Q: What does PET-OMAD-S (machine-learned potential) give for cubic VC (remark: without LO-TO splitting)?
A: The highest-frequency Γ mode without LO–TO splitting is 570 cm^-1.

Task: estimate the PBE+U result for Bi2RuGaO6 (P4/mmm) (under 8 GPa pressure).
Answer: computed electronic band gap 0.00 eV

Task: estimate the vdW-DF-cx result for SnGe3Se4 (Pm) (remark: doubtful: the gap is so narrow that the bands may be crossed or inverted).
Answer: computed electronic band gap 0.10 eV

Task: estimate the PET-OMat-S (machine-learned potential) result for Fe2PCl (P-4m2).
Answer: enthalpy of formation 0.06 eV per atom

Task: estimate the PBEsol result for Pb2FeTaO6 (Fm-3m) (at 4 GPa).
Answer: atomic volume 12.5 Å3/atom

Q: What does PET-OMAD-S (machine-learned potential) give for B2 TiRu (Pm-3m) (-2.4% biaxial strain in the (001) plane, other dimensions held)?
A: The strain-induced change in total energy is 27.15 meV/atom and the avg. in-plane stress (+ = tension) is -13.59 GPa.

Task: estimate the rev-vdW-DF2 result for BaAl2Te4 (I422).
Answer: computed smallest valence-to-conduction band gap at the same k-point 1.715 eV

Q: What does PBE give for TaNbO5 (Pmc21) (uniaxially strained by -1.5% along [010])?
A: The longest Ta–neighbour distance in the first coordination sphere is 2.076 Å and the mean ε_trans is 0.275 %.

Task: estimate the PBE result for GeBi2Te4 (R-3m).
Answer: mass density 7.405 g/cm3, nearest-neighbor distance averaged over all atoms 3.053 Å, a 4.376 Å, lattice parameter c 40.61 Å and mean distance d_avg of the 6 nearest atoms from the Bi site 3.307 Å
In experiments on GeBi2Te4 (R-3m), the density is 7.512 g/cm³ (trigonal, X-ray density) and a = 4.322 Å (trigonal).

Q: What does GFN1-xTB (tight binding) give for WMoS2Se2 (Pm) (remark: without LO-TO splitting)?
A: The highest-frequency Γ mode without LO–TO splitting is 421 cm^-1.

Task: estimate the PBEsol result for Pb3Ge5 (C222).
Answer: mean density of states in a window of roughly ±0.2 eV centred on E_F 0.457 states/eV per atom

Q: What does HSE06@PBE give for alpha-NaFeO2-type SrHfN2 (R-3m)?
A: The computed smallest valence-to-conduction band gap at the same k-point is 1.944 eV.

Q: What does PBEsol give for Hf2TiGeO8 (P2) (+1.5% uniaxial strain along [001]) (remark: doubtful)?
A: The conduction-band effective mass is 1.14 m_0.

Q: What does r²SCAN give for Rb2AgTaS4 (Fddd)?
A: The m_h* (harmonic average over directions) is 1.542 m_0.

Task: estimate the MACE-MPA-0 (machine-learned potential) result for B2 RuAl (biaxially strained by +1.2% in the (001) plane).
Answer: atomic volume 13.9 Å3/atom
In experiments on unstrained RuAl (Pm-3m), the volume is 13.39 Å³/atom (diffraction).

Task: estimate the BLYP result for KLaTi2O6 (Fm-3m).
Answer: computed electronic band gap 1.69 eV

Task: estimate the WC result for InB2N3 (P3m1) (remark: doubtful: the average over energy may be far from the value at the Fermi level itself, and can even change the other way).
Answer: mean density of states in a window of roughly ±0.4 eV centred on E_F 0.201 states/eV per atom

Task: estimate the PBEsol result for 10H-ZnS (P63mc) (-1.5% uniaxial strain along [11-20]).
Answer: atomic volume 19.1 Å3/atom
Experimentally, unstrained ZnS (10-layer polytype, P63mc) has a volume of 19.76 Å³/atom (diffraction).

Q: What does r²SCAN give for Pt2CoNiSi4 (Pm)?
A: The computed electronic band gap is 0.00 eV.

Q: What does PBE give for Pb2LaNbO6 (Pmm2) (-3% uniaxial strain along [001], other dimensions held)?
A: The strain-induced change in total energy is 2.442 meV/atom and the axial stress under uniaxial loading (tensile positive) is -1.453 GPa.

Q: What does rev-vdW-DF2 give for TaMoS3Se (P3m1) (biaxially strained by -0.5% in the (0001) plane)?
A: The atomic volume is 19.1 Å3/atom.

Q: What does PBEsol give for B2 ScRu (Pm-3m) (biaxially strained by +0.75% in the (001) plane)?
A: The atomic volume is 16.0 Å3/atom.
When unstrained ScRu (Pm-3m) is measured, the volume is 16.43 Å³/atom (diffraction).

Q: What does GFN1-xTB (tight binding) give for SnGeSi (Imm2) (biaxially strained by +0.8% in the (100) plane)?
A: The atomic volume is 26.0 Å3/atom.

Q: What does LDA give for YZr2Ni3Al3 (Cm)?
A: The mean density of states in a window of roughly ±0.4 eV centred on E_F is 0.594 states/eV per atom.

Task: estimate the r²SCAN result for CdMnTe2 (P4/mmm) (remark: not the ground state; doubtful: it includes the strain energy of another functional's geometry).
Answer: ΔE (vs. P-3m1 phase) 6.13 meV/atom

Task: estimate the PBEsol result for HfSi3C2Ge2 (R3m).
Answer: computed electronic band gap 0.00 eV

Q: What does r²SCAN give for Sr3Ti2SnO9 (P4/mmm)?
A: The enthalpy of formation is -3.15 eV per atom.

Task: estimate the SCAN result for Ir2Co3AgAl6 (P-3m1).
Answer: computed electronic band gap 0.00 eV

Task: estimate the PBE+D3(BJ) result for Cs2NaAlCl6 (Fm-3m) (remark: doubtful).
Answer: m_h* (harmonic average over directions) 1.702 m_0

Q: What does PBEsol give for KCs3BrICl2 (P4/mmm)?
A: The computed electronic band gap is 4.10 eV.

Q: What does TPSS give for antiperovskite Mn3ZnC (Pm-3m) (FM)?
A: The net magnetic moment μ is 1.41 μ_B/atom.
Experiment gives Mn3ZnC (perovskite, Pm-3m) a saturation moment per atom of 0.6 μB.

Q: What does LDA give for Pt3Au (Pm-3m) (keeping the Ni3Au lattice)?
A: The mean density of states in a window of roughly ±0.2 eV centred on E_F is 0.825 states/eV per atom and the average electron speed at the Fermi level is 5.078 10⁵ m/s.